Calculated properties

Hf$_2$PtSe$_3$Te$_3$, 2D form
functional: HSE06
electron affinity: 4.32 eV

CuMo$_7$N$_8$ (space group Aem2), middle pair
functional: r²SCAN+SOC
remark: doubtful: the cells may differ in a second way, such as a distortion that only some of them made, so their differences needn't come from the stated change
density of states within about 0.4 eV of the Fermi level: 0.358 states/eV per atom

RbSbS$_2$ (0 1 0) (space group P-1), 9.2 Å film
functional: vdW-DF-cx
ionization potential: 4.64 eV

Sn$_3$S$_4$Se$_2$, neutral S$_\text{Se}$ in a sheet, 36-atom cell
functional: GGA-PBEsol
remark: doubtful
electron affinity: 5.15 eV

Ba3Ca (space group P4/mmm), (110) surface, 6.8 Å film
functional: HSE06
calculated band gap: 0.00 eV

Ba2VS4 (space group I4/mmm), (100) surface, 11.5 Å film
functional: HSE06
calculated band gap: 0.00 eV

Hf$_2$ZrNbN$_3$ (space group R3m)
functional: r²SCAN
lattice constant a: 3.192 Å
lattice constant c: 31.28 Å
density: 10.53 g/cm³
mean distance to the nearest neighbour: 2.228 Å
shortest distance between two atoms: 2.191 Å

Mg$_2$Pb$_3$S$_3$Se$_2$ (11-20) (space group R-3m), 4.0 Å film
functional: rSCAN
remark: doubtful: it includes the strain energy of another functional's geometry
surface energy: 0.22 J/m²

Zr$_2$N$_2$O (space group I4/mmm), neutral v$_\text{N}$, 25-atom cell, from the pure elements
functional: r²SCAN+D3(BJ)
defect formation energy: 4.24 eV

TiZnGa (space group P-6m2), neutral Ga-on-Ti antisite, 36-atom cell
functional: HSE06
density of states within about 0.4 eV of the Fermi level: 0.319 states/eV per atom

trisilver tetroxide (space group P2$_1$/c)
functional: GGA-PBEsol
volume: 12.9 Å³ per atom
observed: volume 12.84 Å³/atom (diffraction)

LaRuIrB$_2$ (space group I-4m2)
functional: PET-OMat-S (machine-learned potential)
elastic constant C44: 37.69 GPa
Poisson's ratio (Hill average): 0.260
longitudinal speed of sound in a polycrystal: 4.840 km/s
transverse speed of sound in a polycrystal: 2.759 km/s
elastic Debye temperature: 363.0 K

ZrTi3Pt4Si4 (space group Pm), neutral Ti vacancy (site 2 of 3), 24-atom cell
functional: r²SCAN+SOC
density of states within about 0.4 eV of the Fermi level: 0.507 states/eV per atom

Hf$_2$Zr$_2$S$_7$Se (space group P3m1), P$_\text{S}$ (site 1 of 7), 1 in 28
functional: r²SCAN-L
remark: doubtful: the moment doesn't fit the electron count, so bands are partly filled on this k-mesh
net spin moment of the cell: 0.559 μB
largest spin moment on one atom: 0.105 μB

nickel diselenide (space group I4$_1$/amd)
functional: SOGGA
density of states within about 0.4 eV of the Fermi level: 0.534 states/eV per atom

HfZnAl2 (space group P4/mmm)
functional: LDA
density of states within about 0.4 eV of the Fermi level: 0.263 states/eV per atom

Ca$_3$Ni$_2$Ga$_3$ (space group C2/m)
functional: r²SCAN+rVV10
calculated band gap: 0.00 eV

Ba$_9$In$_4$ (space group P-1), neutral v$_\text{In}$, 26-atom cell
functional: BEEF-vdW
density of states within about 0.4 eV of the Fermi level: 1.183 states/eV per atom

Fe6CoGe (space group R-3m), neutral Ge-on-Co antisite, 32-atom cell
functional: GGA-PBEsol
density of states within about 0.4 eV of the Fermi level: 0.850 states/eV per atom
spin polarisation near the Fermi level: -19.88 %
largest spin moment on one atom: 2.445 μB

AgCu$_4$Zn$_8$ (space group C2/m), Au$_\text{Zn}$ (12-fold site), 1 in 16
functional: HSE06
density of states within about 0.4 eV of the Fermi level: 0.205 states/eV per atom

Mn3Fe3Ge2 (space group P-6m2), As substituting for Ge (site 1 of 2), 1 in 6
functional: PBEsol+DMFT
largest lasting moment of a d shell in the paramagnet: 2.864 μB
largest instantaneous moment of a d shell: 3.224 μB

CaPdGa2Ge (space group I4mm), (100) surface, 4.1 Å film
functional: GGA-PBEsol
work function: 3.89 eV

Y$_2$Sc$_4$InN$_7$ (space group Imm2), neutral v$_\text{N}$ (site 4 of 7), 28-atom cell
functional: MS1
calculated widest gap near the Fermi level: 0.474 eV
calculated gap between filled and empty levels: 0.000 eV

hexagonal dilithium peroxide (space group P6$_3$/mmc), As$_\text{O}$, 25% As
functional: r²SCAN+SOC
remark: doubtful
net spin moment of the cell: 0.040 μB
largest spin moment on one atom: 0.016 μB